DFT results

At the rigid-ion Morse (force field) level, Mg5ZnO6 [Cmmm] (at 7.5 GPa) shows a volume of 9.1 Å³ per atom. According to DFT-PBEsol, Sn<sub>3</sub>GeTe<sub>3</sub>Se [R3m] (-3% (0001) biaxial strain) has a volume of 28.8 Å³ per atom. At the MACE-MPA-0 (machine-learned potential) level, WMnCo<sub>2</sub>P<sub>2</sub> [Pmn2<sub>1</sub>] shows a lowest optical phonon at the zone centre (negative if imaginary) of 94.95 cm⁻¹. At the DFT-PBEsol level, BiGaO3 [R-3] shows an electron effective mass of 0.96 electron masses. At the DFT-PBEsol level, MgAl [R-3m] shows a volume of 19.1 Å³ per atom. According to DFT-PBE, wurtzite ZnO [P63mc] has a lattice constant a of 3.287 Å, a lattice constant c of 5.306 Å, a density of 5.444 g/cm³ and a mean distance to the nearest neighbour of 2.003 Å. As measured, it has a = 3.251, c = 5.208 Å (wurtzite, ceramic, synchrotron powder XRD) and a density of 5.6 g/cm³ (zincite, synthetic). According to r2SCAN+D3(BJ), GeSc<sub>2</sub>Te<sub>4</sub> [R-3m] has a lattice constant a of 3.915 Å, a lattice constant c of 48.85 Å, a density of 5.169 g/cm³ and a mean distance to the nearest neighbour of 2.800 Å. At the PET-OMAD-S (machine-learned potential) level, HfTa<sub>5</sub>C<sub>6</sub> [P-3m1] shows a lowest optical phonon at the zone centre (negative if imaginary) of 71.42 cm⁻¹. According to DFT-PBEsol, CdCuW<sub>2</sub>O<sub>8</sub> [P2] (remark: doubtful) has a density of states within about 0.4 eV of the Fermi level of 0.325 states/eV per atom. At the DFT-PBEsol level, a sheet of FeBr2 shows a lattice constant a of 3.634 Å, a mean distance to the nearest neighbour of 2.578 Å and a height between the outermost atoms of 2.997 Å. At the SevenNet-0 (machine-learned potential) level, LaSbO<sub>4</sub> [Cmc2<sub>1</sub>] shows a bulk modulus of 125 GPa. According to PBE+D3(BJ), In4Ga4SSe7 [P3m1] has a formation energy of -0.52 eV per atom. At the PET-OMAD-S (machine-learned potential) level, Mg2ZnSi2 [P2/c] (remark: without LO-TO splitting) shows a highest zone-center phonon of 389 cm⁻¹. At the GLLB-SC level, Na2PtH6 [Fm-3m] (+3% biaxial strain in the (001) plane, other dimensions held) shows a theoretical band gap of 6.12 eV. At the HSE03 level, MoSeTe [P-6m2] (+1.2% (0001) biaxial strain) shows a theoretical smallest direct gap of 0.656 eV. According to MACE-MPA-0 (machine-learned potential), BaAl<sub>2</sub>SnO<sub>6</sub> [R3] has a bulk modulus of 141 GPa.